DFT results

HSE predicts that half-Heusler TiFeTe has a theoretical minimum vertical band gap of 2.648 eV.
DD-r2SCANH predicts that ZnAlBO₄ in #82 (at 4 GPa) has a theoretical minimum vertical band gap of 8.480 eV.
DD-RSH-CAM gives magnesium dioxide (MgO₂) in #71 a theoretical minimum vertical band gap of 8.380 eV. In experiments on MgO2 (Pa-3), the optical gap is 4.41 eV (nanostructure, UV-Vis absorption).
DD-r2SCANH+SOC gives HfSn₂PtS₈ in #12 (-1.5% biaxial strain in the (100) plane) a theoretical minimum vertical band gap of 1.851 eV.
HSE12s gives Y₂O₂ClI in #99 a theoretical minimum vertical band gap of 4.824 eV.
HSE predicts that K2AgOI in P4/mmm (on the lattice of K2NaOI) has a theoretical minimum vertical band gap of 2.472 eV.
LC-ωPBE gives RbLi₂Sb in #160 a theoretical minimum vertical band gap of 4.763 eV.
HSE predicts that ThTlInF6 in P-6 (+3% biaxial strain in the (0001) plane, other dimensions held) has a theoretical minimum vertical band gap of 3.586 eV, a strain energy of 9.051 meV atom⁻¹ and an average in-plane normal stress (+ tensile, − compressive) of 2.473 GPa.
rVV10 gives HfZr₂S₂Se₄ in #156 (-1.5% biaxial strain in the (0001) plane) (remark: doubtful: the gap is so narrow that the bands may be crossed or inverted) a theoretical minimum vertical band gap of 0.838 eV.
HSE predicts that PoGa₂S₄ in #87 has a theoretical minimum vertical band gap of 2.887 eV.
DD-RSH-CAM gives MgScNO in #123 (-2.4% uniaxial strain along [001]) a theoretical minimum vertical band gap of 2.392 eV.
mBEEF gives Zn₃HgW₂O₈ in #1 (+1.2% uniaxial strain along [001]) a theoretical minimum vertical band gap of 1.559 eV.